Simulation summary

formula	symmetry	system	method	remark	result	measured
scandium aluminum oxide ScAlO$_{3}$	R3c, #161	-	MACE-MPA-0+D3(BJ) (machine-learned potential)	-	polycrystalline shear modulus in the Voigt-Reuss-Hill approximation 105.2 GPa; E$_{VRH}$ 264.9 GPa; C$_{11}$ 378.5 GPa; C$_{12}$ 166.2 GPa; C$_{13}$ 95.04 GPa; C$_{33}$ 243.7 GPa	ScAlO3 (perovskite, Pnma): shear modulus 140 GPa (isotropic aggregate)
BaMnAsCl	Cm	+1.2% biaxial strain in the (001) plane	vdW-DF-C09	-	largest local magnetic moment (spin contribution) 4.153 Bohr magnetons; strain energy 1.833 meV per atom; mean in-plane stress σ$_{∥}$ (positive = tensile) 0.857 GPa	-
manganese sulfide MnS	Fm-3m, #225	-	HSE03	not the ground state	largest local magnetic moment (spin contribution) 4.359 Bohr magnetons	ordered moment 4.54 μB (for Mn, at 4.2 K, by neutron diffraction)
MoW$_{3}$GeSi$_{7}$	Amm2, #38	under biaxial strain of -3% in the (010) plane	PET-OMat-S (machine-learned potential)	-	strain energy 37.26 meV per atom; mean in-plane stress σ$_{∥}$ (positive = tensile) -15.23 GPa	-
Sn$_{2}$Ge$_{2}$SSe$_{3}$	-	2D sheet, in-plane strain: +0.5%, biaxial	rev-vdW-DF2	-	strain energy 0.226 meV per atom; mean in-plane 2D stress (positive = tensile) 0.468 N/m	-
β-MoGe2	I4/mmm	+1% biaxial strain in the (001) plane	PBEsol	without LO-TO splitting	highest-frequency Γ mode without LO–TO splitting 264 cm-1	-
RbCuAlN2	P-4m2	-	TPSS	-	electronic density of states near the Fermi level (within about 0.2 eV) 0.334 states/eV per atom; spin polarisation of the electronic states near the Fermi level 32.97 %; largest local magnetic moment (spin contribution) 0.364 Bohr magnetons	-
marcasite-type RuAs$_{2}$	-	-1.5% [010] uniaxial strain	PBEsol	-	hole effective mass (harmonic mean over directions) 0.192 mₑ; strain energy 4.426 meV per atom; uniaxial stress (+ tensile, − compressive) -5.644 GPa	-
GaAl2As2Sb	Imm2	-	GW (G0W0@PBEsol)	-	calculated energy gap 1.56 eV	-
antifluorite Rb$_{2}$Te	-	-	PBE	without LO-TO splitting	highest-frequency Γ mode without LO–TO splitting 77 cm-1	-
strontium niobium tin oxide Sr$_{2}$NbSnO$_{6}$	P4/mmm, #123	-	PBE	-	atomic volume 14.9 A^3/atom	-
GeSb	Fm-3m, #225	under biaxial strain of +1% in the (001) plane	PBE	doubtful	total DOS at the Fermi energy 0.552 states/eV per atom	-